DFT results

We ran hybrid DFT (HSE06) on a tellurium atom occupying a bismuth lattice site (TeBi) in IrAgBi₂O₈ [P2/m] (1 in 4) and found that its electronic DOS in a window of about ±0.4 eV centered on the Fermi energy is 0.275 states/eV per atom.

Experiment gives NaIO3 (Pnma) a formation enthalpy of -481.8 kJ/mol (298.15 K, National Bureau of Standards evaluation of thermochemical measurements). We ran MACE-MPA-0 (machine-learned potential) on NaIO₃ [Pnma] and found that its ΔEf is -1.11 eV atom⁻¹.